compound; space group; case; functional; remark; result; experimental value
LaScGe2; Amm2; -; MS-B86bl; doubtful: it includes the strain energy of another functional's geometry; formation energy -0.79 eV/atom; -
LiYSSe; R3m; -; r2SCAN+D3(BJ); without LO-TO splitting; highest zone-center phonon frequency 302 cm-1; -
BeHgS2; P-4m2; -; PET-MAD-S 1.6 (machine-learned potential); -; bulk modulus 76 GPa; -
Ge4Si; R3m; -; r²SCAN; without LO-TO splitting; highest zone-center phonon frequency 399 cm-1; -
YMnF6; Fm-3m; -; PBEsol+DMFT; -; "largest lasting moment of a d shell in the paramagnet 3.904 μB; largest instantaneous moment of a d shell 3.948 μB"; -
MoPt3Al2; P4/mmm; -; rSCAN; doubtful: it includes the strain energy of another functional's geometry; formation energy -0.75 eV/atom; -
lanthanum yttrium oxide; R-3; -; WC; -; formation energy -3.60 eV/atom; -
In2Ga3Sb2As3; Imm2; -; r²SCAN; without LO-TO splitting; highest zone-center phonon frequency 248 cm-1; -
TiNb2Si2; P4/mbm; -; BLYP; -; formation energy -0.55 eV/atom; -
ilmenite-type ZnSnO3; R-3; -; SevenNet-l3i5 (machine-learned potential); -; lowest optical phonon at the zone centre (negative if imaginary) 102.6 cm⁻¹; -
Pb2Si3C4Ge; I-4m2; -; PBEsol; without LO-TO splitting; highest zone-center phonon frequency 652 cm-1; -
WRuIrRh; Pmmm; -; AM05; -; volume 13.9 Å³/atom; -
CuNiO2; C2/m; +1% biaxial strain in the (001) plane; N12; -; "density of states within about 0.2 eV of the Fermi level 0.312 states/eV per atom; mean Fermi velocity 2.413 10⁵ m/s; spin polarisation near the Fermi level 89.37 %; largest spin moment on one atom 1.062 μB; energy relative to the unstrained cell 0.897 meV/atom; mean in-plane stress, positive in tension 2.390 GPa"; -
ZnSeO4; I41/a; -; DD-RSH-CAM; -; calculated smallest direct gap 6.615 eV; -
HfNb3Mo2N6; P3m1; -; r²SCAN; -; "density 9.582 g/cm³; mean distance to the nearest neighbour 2.185 Å; lattice constant a 2.969 Å; lattice constant c 16.65 Å; mean distance from the Mo site to its 6 nearest neighbours 2.174 Å"; -
TaW3Mo4; Pmm2; -; r²SCAN; -; volume 16.3 Å³/atom; -
Ba3Ti2Se6; I4/mmm; on the lattice of Ba3Ti2S6; HSE06; -; calculated band gap 0.00 eV; -
Z phase (TaCrN); -; +1% (100) biaxial strain; HISS; -; lowest optical phonon at the zone centre (negative if imaginary) 116.2 cm⁻¹; -
β-iron monoboride; Pnma; -; PBEsol+SOC; -; net magnetic moment 0.60 μB/atom; saturation moment per atom 0.56 μB (extrapolated to 0 K)
CsRbTeF6; P3; -; r²SCAN; -; static dielectric constant 8.1; -
orthorhombic-II hafnium oxide; -; -; GW (G0W0 from r2SCAN); -; calculated smallest direct gap 4.887 eV; HfO2 (monoclinic, P21/c): smallest direct gap 5.61 eV (powder, 300 K, diffuse reflectance)
Ba2AsI; R-3m; -; r²SCAN; -; volume 42.2 Å³/atom; -
CoPt8; I4/mmm; -; r2SCAN+rVV10; -; "density of states within about 0.2 eV of the Fermi level 1.026 states/eV per atom; spin polarisation near the Fermi level -17.42 %; largest spin moment on one atom 2.334 μB"; -
NaAsS2; Pm; -; PBEsol; -; "density 3.100 g/cm³; mean distance to the nearest neighbour 2.386 Å; lattice constant a 4.062 Å; lattice constant b 3.677 Å; lattice constant c 5.823 Å; β of the conventional cell 93.68 °"; NaAsS2 (monoclinic, P21/c): density 2.86 g/cm³ (directly measured density)
Cs2ThCl4Br2; C2/m; -; SevenNet-0+D3(BJ) (machine-learned potential); -; volume 35.1 Å³/atom; -
BiSbO3; Pna2_1; -3% axial strain in the [100] direction; HSE06; -; calculated smallest direct gap 3.464 eV; -
Ca2CuO3; Immm; -; LDA; -; density of states within about 0.2 eV of the Fermi level 0.118 states/eV per atom; -
RuIrNi2Si8; P4/mmm; -; HSE06; -; calculated band gap 0.00 eV; -
AuCu2Zn; P4/mmm; -; HSE06; -; calculated band gap 0.00 eV; -
Sr2Pt3Zn; R-3m; -; AM05; -; density of states within about 0.4 eV of the Fermi level 0.347 states/eV per atom; -
GaAlN2; Pmc2_1; -2% (001) biaxial strain; DD-RSH-CAM; -; calculated smallest direct gap 5.135 eV; -
Cd3ZnSe4; R3m; at 3 GPa; HSE06; -; volume 26.1 Å³/atom; -